With PBE+U, we obtain for V2Mo4InO17 (space group P-3m1) a formation energy of -2.04 eV/atom.

Calculations on PbSnPAs (space group R3m, rhombohedral) with PBE+D3(BJ) yield a formation energy of 0.09 eV/atom.

With PBE, we obtain for Si<sub>2</sub>CGe (space group P-4m2, tetragonal) a formation energy of 0.30 eV/atom.

With LDA, we obtain for Al5Co3 (space group Im-3m) (remark: doubtful: it includes the strain energy of another functional's geometry) a formation energy of -0.40 eV/atom.

Calculations on CdGaS2Cl (space group P2/m) with MACE-MPA-0 (machine-learned potential) yield a formation energy of -0.59 eV/atom.

Calculations on W3VGeSi7 (space group I4mm) with r²SCAN (remark: doubtful: it includes the strain energy of another functional's geometry) yield a formation energy of -0.27 eV/atom.

With r2SCAN+rVV10, we obtain for HfNi<sub>3</sub> (space group R-3m, rhombohedral) a formation energy of -0.51 eV/atom. Experimentally, HfNi3 (P63/mmc) has a formation enthalpy of -200 kJ/mol.

With PET-OMat-S (machine-learned potential), we obtain for GaSb<sub>2</sub>BBi<sub>4</sub> (space group P3m1, trigonal) a formation energy of 0.42 eV/atom.